Computed values

compound, space group, case, functional, remark, result, measured
BiNa2Rb, "Fm-3m, No. 225", -, M06, -, theoretical band gap 0.8 eV, -
MnKCsCl4Br2, "I-4m2, No. 119", -, HSE, -, enthalpy of formation -1.4 eV per atom, -
PbSi5Ge6, "C222, No. 21", -, GGA-PBEsol, -, theoretical lowest direct bandgap 0.189 eV, -
Ru8Mn4SbAs3, "Pm-3m, No. 221", -0.75% [001] uniaxial strain, GGA-PBEsol, -, theoretical band gap 0.0 eV, -
AgAu3Al4O8, R-3m, -, HSE, -, theoretical lowest direct bandgap 1.984 eV; hole eff. mass (directional harmonic avg.) 0.366 m₀; Hill shear modulus 77.71 GPa; E_VRH 204.6 GPa; elastic constant C11 319.6 GPa; elastic constant C12 96.61 GPa, -
Ti2NiS4, "C2/m, No. 12", at p = 2 GPa, r²SCAN, -, theoretical band gap 0.0 eV, -
ordered Cs0.2Na0.8Cl, "Immm, No. 71", -, r2SCAN+rVV10, doubtful: it includes the strain energy of another functional's geometry, enthalpy of formation -2.1 eV per atom, -
Pt4Te, P-421c, -, MS-PBEl, "doubtful: the average over energy may be far from the value at the Fermi level itself, and can even change the other way", DOS near EF (about ±0.2 eV) 0.517 states/eV per atom, -
BeAg2GeS4, I-42m, -, HSE, -, theoretical lowest direct bandgap 1.874 eV, -
Al5Cu3, "C2/m, No. 12", at p = 8 GPa, optB86b-vdW, -, DOS near EF (about ±0.2 eV) 0.316 states/eV per atom, -
Pt4NbSe8Te2, "P3m1, No. 156", "(0001)-plane biaxial strain: +2.4%, cell clamped out of plane", r2SCAN+D3(BJ), -, theoretical band gap 0.0 eV, -
Al2PtNi, "P4/mmm, No. 123", -, PBEsol+DMFT, -, long-time d-shell moment in the paramagnet (maximum over sites) 0.069 μB; maximum equal-time d-shell moment 0.947 μB; quasiparticle mass renormalization 1.129, -
Gd3SnS, Pm-3m, -, HSE, -, theoretical band gap 0.0 eV, -
Au2KP, "I-42d, No. 122", +0.75% isotropic strain within the (001) plane, MACE-MPA-0 (machine-learned potential), doubtful, "strain energy per atom 0.146 meV atom⁻¹; average in-plane normal stress (+ tensile, − compressive) 0.097 GPa", -
Nb2HfSi2C5, "P3m1, No. 156", -, GGA-PBEsol, -, DOS near EF (about ±0.2 eV) 0.371 states/eV per atom, -
ZrCu2Cs2Te4, "C222, No. 21", -2.25% isotropic strain within the (001) plane, HSE, -, longest Zr–X distance (X = first-shell neighbor) 2.719 Å; out-of-plane strain normal to (001) 1.175 %, -
GaHf2N, "R-3m, No. 166", -, r²SCAN, -, DOS near EF (about ±0.2 eV) 0.345 states/eV per atom; average band velocity magnitude at EF 5.596 10⁵ m/s, -
Ta2PtAl3, R-3m, -, EAM (force field), doubtful: it relaxed to a cell whose proportions differ from the given one's by over 8%, elastic constant C44 33.58 GPa; ν (Hill average) 0.387; longitudinal acoustic velocity (polycrystalline average) 4.100 km s⁻¹; isotropic aggregate VS 1.761 km s⁻¹; elastic Debye temperature θD 231.0 K, -
CrV2HfC4, "R3m, No. 160", -, SevenNet-l3i5 (machine-learned potential), -, mean atomic volume 10 Å³ per atom, -
W2SnHfO10, "Cm, No. 8", same cell size and shape as HfVW2O10, evGW@r2SCAN, -, theoretical lowest direct bandgap 2.328 eV, -
C4H5N3O5, P-1, -1.5% biaxial strain in the (001) plane, rVV10, -, mean atomic volume 9 Å³ per atom, "unstrained C4H5N3O5 (P-1): volume 9.84 Å³/atom (170 K, diffraction)"
GaCoOsZr, "F-43m, No. 216", -, RPA@r2SCAN, -, enthalpy of formation -0.4 eV per atom, -
SrBaSbI, "R3m, No. 160", -, HSE, -, elastic constant C33 29.35 GPa; elastic constant C44 11.90 GPa; ν (Hill average) 0.262; longitudinal acoustic velocity (polycrystalline average) 2.891 km s⁻¹; isotropic aggregate VS 1.641 km s⁻¹; elastic Debye temperature θD 154.6 K, -
NbSrAsO2, "P4/mmm, No. 123", -, r²SCAN, -, DOS near EF (about ±0.2 eV) 0.077 states/eV per atom, -